* carbon ditelluride (CTe2) (Pbcn, No. 60), +1.6% biaxial strain in the (001) plane, other dimensions held: rVV10 calculated band gap Eg 0.7 eV
* Sr2Ca2SbBiO (I4mm, No. 107): HSE06 calculated band gap Eg 1.4 eV
* Ti2Pt3S4Se6 (P3m1): HSE06+D3(BJ) calculated band gap Eg 0.0 eV
* tristrontium dinitride (Sr3N2) (C2/m, No. 12), -1.5% uniaxial strain along [100]: HSE06 calculated band gap Eg 1.6 eV
* InB3P3As (Cm, No. 8), at 6 GPa: HSE06 (remark: doubtful) calculated band gap Eg 0.4 eV
* ordered CuZn0.5Cd0.5GaS3 (P1, No. 1), -2.4% biaxial strain in the (001) plane: evGW0@PBEsol calculated band gap Eg 1.4 eV
* GaAlHgSe2Te2 (C2, No. 5): GW (G0W0 from r2SCAN) calculated band gap Eg 2.1 eV
* C12H10Cl2ZnN2O4 (P-1, No. 2), -1.5% uniaxial strain along [100]: DD-PBE0 calculated band gap Eg 5.1 eV
* ordered SrCuSi0.5Ge1.5 (Amm2, No. 38): optB88-vdW calculated band gap Eg 0.0 eV
* KHoSe2 (R-3m, No. 166), on the lattice of HoTlSe2: HISS calculated band gap Eg 2.9 eV
* CuLiS (Cmcm, No. 63): HSE06 calculated band gap Eg 2.1 eV [experimental value: CuLiS (phase not stated): optical gap 2.5 eV (forbidden direct transition assumed, sputtered film, optical transmission and reflection)]
* SnAl2Se (I-42d, No. 122): DD-r2SCANH calculated band gap Eg 1.7 eV
* C3H12GaN (R3m): CAM-B3LYP calculated band gap Eg 9.9 eV
* RhCu4Al5 (C2/m), +4.5% biaxial strain in the (010) plane, other dimensions held: HSE06 calculated band gap Eg 0.0 eV
* Pt2Ag3Fe4 (Imm2, No. 44), on the lattice of Fe4Ni3Pt2: PBEsol calculated band gap Eg 0.0 eV
* Sc2Se2Te (Immm, No. 71), +1% biaxial strain in the (001) plane: r2SCAN0 calculated band gap Eg 2.4 eV
* magnesium orthostannate (Mg2SnO4) (C2/m, No. 12), +1.5% uniaxial strain along [100]: LDA calculated band gap Eg 2.2 eV
* GeSb4S7 (P-3m1, No. 164): LDA (remark: doubtful: the gap is so narrow that the bands may be crossed or inverted) calculated band gap Eg 0.0 eV
* C8H14O4 (P1, No. 1): LDA (remark: doubtful: the cell may not be fully relaxed) calculated band gap Eg 5.0 eV
* Pb2AlTaO6 (P4/mmm), P4/mmm order with 67% unlike pairs: PBEsol calculated band gap Eg 1.9 eV
* hafnium(IV) silicate (HfSiO4) (I4_1/amd, No. 141), +1.5% uniaxial strain along [110], other dimensions held: PBEsol calculated band gap Eg 5.3 eV [experimental value: unstrained HfSiO4 (amorphous): band gap 6.0 eV]
* PbCuPd2 (Pmmn, No. 59): PBEsol calculated band gap Eg 0.0 eV
* Pb5GeO8 (P-1): HSE06 calculated band gap Eg 3.3 eV
* Pb4ZnSe5 (R-3m, No. 166): HSE06 calculated band gap Eg 0.6 eV
* MoO3 (P-421m): M06-SX calculated band gap Eg 2.8 eV [experimental value: MoO3 (orthorhombic alpha-MoO3, Pnma): band gap 3.2 eV]
* Cu4AgTa (F-43m, No. 216): PBEsol calculated band gap Eg 0.0 eV
* C10H6B2F4N4 (C2/m, No. 12): HSE06+D3 calculated band gap Eg 4.9 eV
* hafnium(IV) sulfide (HfS2) (P-3m1, No. 164), on the lattice of HfSe2: r2SCAN calculated band gap Eg 1.7 eV [experimental value: unstrained HfS2 (1T octahedral layered, P-3m1): band gap 1.96 eV]
* Zn2Rh3As (P-3m1, No. 164): rSCAN calculated band gap Eg 0.0 eV
* TiTa2Si3C6 (P3m1, No. 156), +2% biaxial strain in the (11-20) plane: optB88-vdW calculated band gap Eg 0.0 eV
* nickel monogermanide (NiGe) (P2_13, No. 198), +2% uniaxial strain along [111]: TPSS calculated band gap Eg 0.0 eV
* C12H14N4O2 (P2_1/c, No. 14), at 3 GPa: HSE06+D3 calculated band gap Eg 4.1 eV